Computed values

Calculations on Ga₄SnSe₇ [Pc] with revPBE+D3 (remark: D3 may have made this false) yield a volume per atom of 25.8 Å³ per atom. Experiment gives it a volume of 26.25 Å³/atom (293 K, diffraction).

Calculations on cubic perovskite thallium manganese chloride with rVV10 yield a volume per atom of 24.9 Å³ per atom.